Simulation summary

Formula  Symmetry  System  Functional  Remark  Result  lab value
TaNbW5Mo  R3m  neutral W-on-Ta antisite, 32-atom cell  DFT-PBEsol  -  DOS near E_F (about ±0.4 eV) 0.432 states/eV per atom  -
InGaAlAs₃  Imm2  (010) surface, 8.2 Å thin film  WC  -  ionization potential (IP) 4.99 eV  -
lithium metal (Li)  -  (110)-oriented film, approximately 11 Å thick  WC  -  DOS near E_F (about ±0.2 eV) 0.524 states/eV per atom  -
copper cobalt sulfide (CuCo₂S₄)  Fd-3m  -  DFT-HSE06  -  theoretical VBM–CBM gap 0.00 eV  band gap = 0 eV (a metal, no gap)
Bi₃Sb₃Se₃TeS₅  -  2D sheet  DFT-HSE06  doubtful  EA 4.60 eV  -
ReW3S4Se4  R3m  -  PBE+D3(BJ)  -  V/N 18.2 Å3/atom  -
La₃Y  P6₃/mmc  Lu_Y defect, substituted fraction x = 1/6  WC  doubtful: it includes the strain energy of another functional's geometry  energy of substitution 0.05 eV  -
Hf₅TiC₆  C2/m  -  PET-MAD-S 1.6 (machine-learned potential)  -  V/N 12.1 Å3/atom  -
β-mercury sulfide  F-43m  (110) surface, 8.3 Å thin film  DFT-PBEsol  -  E_surf 0.22 J/m2  -
Fe₂ZnHgSb₄  P-3m1  -  DFT-PBEsol  -  unit-cell edge length a 4.202 angstrom; unit cell dimension c 21.12 angstrom  -
3C-SiC  F-43m  (110) surface, 10.8 Å film, hydrogen-capped  HSE06@PBE  -  EA 2.92 eV  -
AgCuSn  I4/mmm  (001) surface, 18.9 Å film  DFT-r2SCAN  -  E_surf 0.51 J/m2  -
MgCuAl₂  -  (001)-oriented film, approximately 7 Å thick  DFT-PBEsol  -  DOS near E_F (about ±0.2 eV) 0.473 states/eV per atom  -
AuPt  -  (110)-oriented film, approximately 8 Å thick, with Li on the outermost Au sites  DFT-PBEsol  -  DOS near E_F (about ±0.2 eV) 0.534 states/eV per atom  -
PbCl2-type barium bromide  -  -  PBE0@PBE  -  theoretical VBM–CBM gap 6.21 eV  -
In2GaB3N3P3  P31m  -  DFT-PBE  -  unit-cell edge length a 5.752 angstrom; unit cell dimension c 5.608 angstrom  -